DFT results

Calculations on Cr6Ni16Si7 (space group Fm-3m) with r2SCAN yield a ρ of 7.16 g cm⁻³, an energy above the convex hull of competing phases of -31 meV per atom, a cohesive energy per atom of 4.84 eV/atom and a density of states at the Fermi level of 0.57 per eV per atom. With r2SCAN, we obtain for La₄SiO₂ (space group Cmcm, no. 63) a shear elastic modulus of 42 GPa and a Young's modulus E of 107 GPa. With r2SCAN, we obtain for LiBaBO₃ (space group P2₁/c, no. 14) a volume of 13 Å³ per atom. Measurements on it find a volume of 12.51 Å³/atom (diffraction). Calculations on LiAsSe₂ (space group Cc, no. 9) with derived from diffusion Monte Carlo on cohesion (with LDA's fixed nodes) and from the RPA on formation and cohesion (on r²SCAN's orbitals) yield a RPA underestimate of E_coh of 0.09 eV/atom.